With PBEsol, we obtain for Ba2Mg2As2O (P63/mmc) a B_0 of 52 GPa.
Calculations on Mg3Ca (P63/mmc) with PET-MAD-S 1.6 (machine-learned potential) yield a cell volume per atom of 26.9 Å3/atom.
With PET-OMAD-S (machine-learned potential), we obtain for Cd3Mg2STe4 (Imm2) (remark: without LO-TO splitting) a highest-frequency Γ mode without LO–TO splitting of 284 cm⁻¹.
With TASK, we obtain for Ag2ZnSiS2TeSe (P1) a conduction-band effective mass of 0.22 mₑ.
Calculations on Ag2ScF5 (Immm) with optPBE-vdW yield a conduction-band effective mass of 0.63 mₑ.
Calculations on VRh3 (Pm-3m) with PBEsol yield a λ of 0.298 and an electron mean free path at 300 K of 10.06 nm.
Calculations on Sn4TiS4Se6 (P3m1) with HSE06+D3(BJ) yield a computed smallest direct gap of 1.165 eV.
With PBEsol, we obtain for BaY2O2 (I4/mmm) a second-order elastic constant C33 of 52.11 GPa, a second-order elastic constant C44 of 7.49 GPa, a Drude ħω_p (rms average over x, y and z) of 1.770 eV, a Drude plasma frequency for light polarized in the basal plane of 1.945 eV, an ω_p ∥ c of 1.353 eV and an orientationally averaged ρλ figure of merit of 36.68 10⁻¹⁶ Ω m².
When unstrained CuInTe2 (I-42d) is measured, the volume is 29.33 Å³/atom (diffraction). With BEEF-vdW, we obtain for chalcopyrite CuInTe2 ((110)-plane biaxial strain: -1.5%) a cell volume per atom of 31.6 Å3/atom.
With PBEsol, we obtain for RbNa2Sc3Se6 (Cm) (remark: without LO-TO splitting) a highest-frequency Γ mode without LO–TO splitting of 284 cm⁻¹.
With PBEsol, we obtain for PbCdSnS3 (P3m1) (-0.75% biaxial strain in the (0001) plane) a cell volume per atom of 22.8 Å3/atom.
Calculations on AlSc2Zr (P4/mmm) with PBEsol yield an intrinsic resistivity at 300 K of 46.1 μΩ-cm.